DFT results

DFT-PBEsol run on Al1 Fe1 La2 O6 (space group I4/m), (001) plane strained biaxially by -1.5% (remark: not the ground state; without LO-TO splitting) finished: highest zone-center phonon frequency = 733 cm⁻¹
DFT-PBEsol run on Ag4 Pd1 Sn1 (space group C2/m) (remark: without LO-TO splitting) finished: highest zone-center phonon frequency = 180 cm⁻¹
BEEF-vdW run on Mo1 Se4 V1 (space group P-6m2) finished: volume = 22 Å³ per atom
SevenNet-0 (machine-learned potential) run on Ga1 Mg4 Zn1 (space group P4/mmm) finished: lowest optical phonon at the zone centre (negative if imaginary) = 53.74 cm⁻¹
DFT-HSE06 run on Be2 Cd1 S1 Se2 (space group Cmc2_1) finished: lowest optical phonon at the zone centre (negative if imaginary) = 63.99 cm⁻¹
r2SCAN+rVV10 run on ordered Cd0.2Zn0.8Te (space group P3m1), (0001) plane strained biaxially by -2% finished: volume = 29 Å³ per atom
AM05 run on KSrCO3F (space group P-6m2), -1% biaxial strain in the (0001) plane finished: volume = 16 Å³ per atom [expt.: unstrained KSrCO3F (P-6m2): volume 16.07 Å³/atom (293 K, diffraction)]
DFT (LDA) run on Ba2 H2 Se1 (space group I4/mmm) finished: bulk modulus = 42 GPa